- ordered Cd0.8Hg0.2Se0.2Te0.8(100) surface [Imm2], 9.1 Å film: optB88-vdW IP 5.42 eV
- RbNaS(100) surface [P4/nmm], 9.3 Å film: HSE06 IP 4.02 eV
- scandium tantalate (ScTaO4) [Pmn21], (100) surface, 7.8 Å film: rMS-RPBEl IP 7.28 eV
- ordered Hg0.6Zn0.4Te(100) surface [Imm2], 4.5 Å film: r2SCAN IP 5.36 eV
- Sc2Ga3AlN6(010) surface [Cmmm], 19.2 Å film: r2SCAN+rVV10 IP 3.99 eV
- CsAlSe2(110) surface [Ama2], 13.8 Å film: N12-SX IP 5.43 eV
- ordered LiBr0.5I0.5(110) surface [I-42d], 10.7 Å film: PBEsol IP 6.66 eV
- Ag2B2SSe3 [C2], (100) surface, 13.5 Å film: PBEsol IP 5.65 eV
- MgCd2SSe2 [Imm2], (100) surface, 12.6 Å film: HLE17 IP 7.34 eV
- Zr2TiS3Se3 [Cm], freestanding sheet, 1 layer: rVV10 IP 5.80 eV
- CaPS3 [C2/m], sheet, 1 layer: rev-vdW-DF2 IP 6.98 eV
- indium tantalate (InTaO4) [Cmmm], (100) surface, 16.9 Å film: r2SCAN IP 7.01 eV
- ordered Cd0.6Zn0.4S0.4Te0.6(11-20) surface [R3m], 8.5 Å film: LDA IP 5.59 eV
- ZrP2O6F2, neutral vacant P site in a sheet, 33-atom cell: PBEsol IP 6.49 eV
- ordered W0.6Mo0.4S2, neutral W antisite on the Mo site (site 1 of 2) in a sheet, 30-atom cell: PBEsol IP 5.81 eV
- Li2PbF6 [P-31m], (11-20) surface, 10.1 Å film: vdW-DF3-opt2 IP 8.04 eV
- Cs2CaClI3(010) surface [Immm], 15.1 Å film: HSEsol IP 6.16 eV
- orthorhombic GeS [Pnma], sheet, 4 layers: PBE0@PBE IP 5.45 eV [lab value: GeS (orthorhombic (GeS-type, Pnma)): ionisation energy = 5.7 eV (photoemission)]
- palladium sulfide (PdS) [P42/mmc], (101) surface, 12.1 Å film: r2SCAN IP 5.70 eV
- CaHgI2(11-20) surface [R-3m], 11.0 Å film: WC IP 4.13 eV
- MgAl2GeN4(100) surface [I-42m], 9.0 Å film: PBEsol IP 6.03 eV
- Pb2STe [R3m], (11-20) surface, 10.6 Å film: HISS IP 5.12 eV
- WSeTe [Pmmn], freestanding sheet, 1 layer: HSE06 IP 5.15 eV
- AuNbS3 [P21/m], freestanding sheet, 1 layer: HSE06+D3 IP 6.01 eV
- Ta3TeI7 [P63mc], freestanding sheet, 1 layer: MGGAC (remark: doubtful) IP 5.65 eV
- potassium hexafluoroarsenate (KAsF6) [C2/m], (001) surface, 16.8 Å film: HSE12 IP 11.83 eV
- SrCaMgP2, (110) thin film, about 8 Å thick (on the ordered crystal's own axes), with Cd for the outermost Ca: HSE06 IP 4.20 eV
- AlBN2(100) surface [P-4m2], 12.6 Å film: HSE06 IP 6.38 eV
- double perovskite barium holmium niobate(110) surface, 5.9 Å film: r2SCAN IP 5.07 eV
- ordered PtS0.5Se1.5, neutral S antisite on the Pt site (next to 1 S and 5 Se) in a sheet, 24-atom cell: MS2 (remark: doubtful) IP 5.41 eV
- zirconium disulfide (ZrS2) [Fd-3m], (001) surface, 12.9 Å film: MS-B86bl IP 5.84 eV [lab value: ZrS2 (P-3m1): ionisation energy = 6.9 eV (single crystal, (001) face, photoemission threshold)]
- Cd2GeSe4 [I-42m], (101) surface, 21.0 Å film: SCAN+rVV10 IP 6.11 eV